Formula; Symmetry; System; Functional; Remark; Result; lab value
SnLiNaO3; C2, monoclinic; -; r2SCAN; -; "crystal density 4.067 g/cm³; ⟨d_NN⟩ 2.025 Å; lattice parameter along the a axis 9.857 Å; unit-cell edge length b 6.586 Å; cell parameter along the c axis 5.688 Å; β angle of the conventional unit cell 119.6 deg"; -
VCu2Te3S; Cm, monoclinic; -; rVV10; -; mean atomic volume 26.6 Å3/atom; -
PbSn2Si; I-42d, tetragonal; under uniaxial strain of -1% in the [110] direction; r2SCAN; -; "D(E) averaged from about 0.2 eV below to about 0.2 eV above E_F 0.042 states/eV per atom; energy relative to the unstrained structure 0.687 meV/atom; uniaxial normal stress (compression negative) -0.701 GPa"; -
IrCaGe2; R-3m, rhombohedral; -; HSE06; -; "D(E) averaged from about 0.2 eV below to about 0.2 eV above E_F 0.474 states/eV per atom; average v_F 5.005 10⁵ m/s; arithmetic mean of the Voigt and Reuss shear moduli 29.42 GPa; VRH-averaged elastic modulus E 79.43 GPa; c11 195.8 GPa; c12 112.8 GPa"; -
TlHgCuTe3; Cm, monoclinic; -; PET-OMAD-S (machine-learned potential); without LO-TO splitting; highest optical phonon frequency at Γ 181 cm⁻¹; -
Cd3Hg2Se4Te; Cm; -; PBEsol; -; E_form -0.39 eV atom⁻¹; -
TaTe4; P4/mcc, tetragonal; under uniaxial strain of +1.6% in the [001] direction; r2SCAN; -; mean atomic volume 30.7 Å3/atom; unstrained TaTe4 (P4cc): volume 28.89 Å³/atom (diffraction)
LiAg5; Pmmm, orthorhombic; -; PBEsol; -; "D(E) averaged from about 0.2 eV below to about 0.2 eV above E_F 0.262 states/eV per atom; arithmetic mean of the Voigt and Reuss shear moduli 28.70 GPa; VRH-averaged elastic modulus E 78.21 GPa; Voigt-Reuss-Hill Poisson ratio ν_VRH 0.363; polycrystalline longitudinal elastic wave velocity v_l 3.789 km/s; polycrystalline shear wave velocity 1.759 km/s"; -
Ta5Mo; P4/mmm; -; PET-MAD-S 1.6 (machine-learned potential); -; "arithmetic mean of the Voigt and Reuss shear moduli 58.34 GPa; VRH-averaged elastic modulus E 155.1 GPa; c11 222.2 GPa; c12 118.3 GPa; c13 117.7 GPa; c33 209.3 GPa"; -
CdPbPAs; R3m; on the lattice of CdSnPAs; HSE06; -; D(E) averaged from about 0.2 eV below to about 0.2 eV above E_F 0.042 states/eV per atom; -
Cr2SrC2; I4/mmm, tetragonal; -; HISS; doubtful; lowest optical phonon frequency at Γ (imaginary shown as negative) 48.29 cm⁻¹; -
Na3HF2; Immm, orthorhombic; under uniaxial strain of +1.6% in the [001] direction, other dimensions fixed; r2SCAN; -; "⟨d_NN⟩ 2.314 Å; shortest H–neighbor distance in the first coordination shell 2.321 Å; first-shell H bond distance (max.) 2.377 Å"; -
galena (PbS); Fm-3m; +1% uniaxial strain along [110]; MACE-MPA-0 (machine-learned potential); -; mean atomic volume 27.3 Å3/atom; unstrained PbS (Fm-3m): volume 25.91 Å³/atom (150 K, diffraction)
VMgLiO4; Cmcm, orthorhombic; -; HSE06+BSE; -; "exciton binding energy (lowest direct state) 1.999 eV; optical gap (lowest bright exciton) 3.325 eV; n(589 nm) with excitonic effects 1.997"; -
CaHe2HfF6; Fm-3m, cubic; -; PET-MAD-S 1.6 (machine-learned potential); -; "arithmetic mean of the Voigt and Reuss shear moduli 16.25 GPa; VRH-averaged elastic modulus E 44.35 GPa; c11 138.1 GPa; c12 13.14 GPa; c44 3.39 GPa; Voigt-Reuss-Hill Poisson ratio ν_VRH 0.365"; -
KRbNaAs; F-43m, cubic; -; PET-MAD-S 1.6 (machine-learned potential); -; lowest optical phonon frequency at Γ (imaginary shown as negative) -47.78 cm⁻¹; -